formula & symmetry & system & theory & remark & result & measured \\
\hline
anatase TiO$_{2}$ & - & (100) plane strained biaxially by -0.8% & mBJ & - & calculated E$_{g}$ 3.2 eV & unstrained TiO2 (anatase, I41/amd): band gap 3.2 eV \\
orthorhombic HfBi$_{2}$PbO$_{6}$ & Pmm2 & - & SevenNet-0 (machine-learned potential) & - & formation energy per atom -1.7 eV/atom & - \\
rhombohedral BiGa & R$\bar{3}$m & - & DFT-PBEsol & - & formation energy per atom 0.1 eV/atom & - \\
ScInN2 & R-3m & +3% uniaxial strain along [1-100] & DFT-PBE & - & hole eff. mass (directional harmonic avg.) 0.423 m_0; strain energy 9.269 meV atom⁻¹; applied uniaxial stress (σ > 0 for tension) 7.973 GPa & - \\
Mo2Co2Ni & I4/mmm & +0.75% biaxial strain in the (110) plane & DFT-PBEsol & - & unit cell dimension a 2.595 Å; lattice constant c 18.39 Å; crystallographic density D$_{x}$ 9.883 g cm⁻³; average distance from each atom to its closest neighbor 2.491 Å; minimum first-shell coordination distance d$_{min}$ of Mo 2.582 Å; distance from Mo to its farthest first-shell neighbor 2.606 Å & - \\
tetragonal Ni$_{2}$NH & P$\bar{4}$m2 & under 4 GPa & BLYP & doubtful & density of states within about 0.2 eV of the Fermi energy 0.266 states/eV per atom & - \\
monoclinic GeSi$_{3}$C$_{3}$Sn & Pm & - & DFT-PBE & doubtful: it includes the strain energy of another functional's geometry & formation energy per atom 0.5 eV/atom & - \\
hexagonal InTaScC & P6$_{3}$mc & (0001) plane strained biaxially by +0.8% & PET-OMAD-S (machine-learned potential) & - & strain energy 1.654 meV atom⁻¹; ⟨σ$_{∥}$⟩ (tension positive) 2.006 GPa & - \\
cubic SnCs$_{2}$F$_{6}$ & Fm$\bar{3}$m & under 5 GPa & DFT-PBEsol & - & calculated E$_{g}$ 5.7 eV & - \\
hexagonal Al$_{2}$CuInO$_{4}$ & P$\bar{6}$m2 & - & DFT-r2SCAN & - & volume 11 A^3/atom & - \\
cubic V$_{6}$GeAl & Pm$\bar{3}$ & - & DFT-PBEsol & - & volume 13 A^3/atom & - \\
La3Al & Pm-3m & - & PET-OMat-S (machine-learned potential) & - & frequency of the lowest Γ-point optical mode (negative values denote imaginary frequencies) 33.83 cm-1 & - \\
rhombohedral ordered In$_{0.5}$Ga$_{0.5}$AlO$_{3}$ & R3 & - & SevenNet-0 (machine-learned potential) & - & Voigt–Reuss–Hill shear modulus 80.68 GPa; polycrystalline Young's modulus (Hill) 211.2 GPa; elastic constant C$_{11}$ 339.0 GPa; elastic constant C$_{12}$ 152.0 GPa; elastic constant C$_{13}$ 101.1 GPa; elastic constant C$_{33}$ 288.2 GPa & - \\
2H-CuScO$_{2}$ & P6$_{3}$/mmc & (10$\bar{1}$0) plane strained biaxially by +2.4% & DFT-r2SCAN & - & calculated E$_{g}$ 2.4 eV & unstrained CuScO2 (phase not stated): band gap 3.5 eV \\
hexagonal perovskite NiRbCl$_{3}$ & - & biaxially strained by -2.25% in the (0001) plane, cell otherwise fixed & DFT-r2SCAN & - & magnetic moment per atom 0.4 μB/atom & - \\
cubic BiSe & Fm$\bar{3}$m & - & GFN1-xTB (tight binding) & - & energy per atom referenced to the P$\bar{3}$m1 structure 152.7 meV atom⁻¹ & - \\
orthorhombic NbZrHf$_{2}$O$_{8}$ & Pmm2 & - & MACE-MPA-0 (machine-learned potential) & without LO-TO splitting & ω$_{max}$(Γ) 672 cm-1 & - \\
orthorhombic SnPbSSe & Amm2 & under 2 GPa & DFT-r2SCAN & - & distance from Pb to its farthest first-shell neighbor 2.982 Å; volumetric change -5.360 % & - \\
orthorhombic ordered Sn$_{0.5}$Si$_{0.5}$O$_{2}$ & Cmmm & (010) plane strained biaxially by +1% & SevenNet-l3i5 (machine-learned potential) & - & strain energy 4.143 meV atom⁻¹; ⟨σ$_{∥}$⟩ (tension positive) 6.402 GPa & - \\
ZrGe & Cmcm & - & DFT-PBEsol & - & volume 19 A^3/atom & - \\
MnGa2SnO6 & P-6m2 & - & DFT-PBEsol & - & volume 11 A^3/atom & - \\
monoclinic ordered W$_{0.5}$Mo$_{0.5}$S$_{0.25}$Se$_{1.75}$ & Cm & (100) plane strained biaxially by +1.5% & HSE06@PBE & - & calculated E$_{g}$ 1.2 eV & - \\
monoclinic TiCo$_{2}$MnF$_{10}$ & P2$_{1}$/c & - & PBE+U & - & maximum spin magnetic moment on a single atom 4.650 μB & - \\
orthorhombic MoGeSi & Pmc2$_{1}$ & - & DFT-PBEsol & - & volume 15 A^3/atom & - \\
orthorhombic PbCa$_{2}$O$_{4}$ & Pbam & - & DFT-r2SCAN & - & average electron effective mass 0.39 m_0 & - \\
orthorhombic ZrHf$_{2}$CN$_{2}$ & Imm2 & - & PW91 & - & formation energy per atom -1.7 eV/atom & - \\
trigonal NbSSe & P$\bar{3}$m1 & - & WC & - & density of states within about 0.2 eV of the Fermi energy 0.887 states/eV per atom & - \\
YCo3B2 & P6/mmm & - & DFT-r2SCAN & - & density of states within about 0.2 eV of the Fermi energy 0.534 states/eV per atom & - \\
tetragonal PbGeSi$_{14}$ & P$\bar{4}$2m & biaxially strained by +2% in the (100) plane, cell otherwise fixed & DFT-PBEsol & - & strain energy 9.634 meV atom⁻¹; ⟨σ$_{∥}$⟩ (tension positive) 3.587 GPa & - \\
Cu2S & F-43m & - & PET-MAD-S 1.6 (machine-learned potential) & - & volume 14 A^3/atom & Cu2S (P43212): volume 15.02 Å³/atom (diffraction) \\
fluorite-type MgF$_{2}$ & Fm$\bar{3}$m & - & GW (G₀W₀@PBE) & - & calculated smallest valence-to-conduction band gap at the same k-point 11.17 eV & MgF2 (P42/mnm): band gap 12.0 eV \\
tetragonal IrLaP & I4$_{1}$md & - & PET-OMAD-S (machine-learned potential) & - & volume 20 A^3/atom & - \\